Computed values

- Ga2Al2As3Sb (space group Amm2, No. 38): GFN1-xTB (tight binding) V/N 24 A^3/atom
- CuInTe2 (space group I-42d): BEEF-vdW V/N 32 A^3/atom [observed: volume = 29.33 Å³/atom (diffraction)]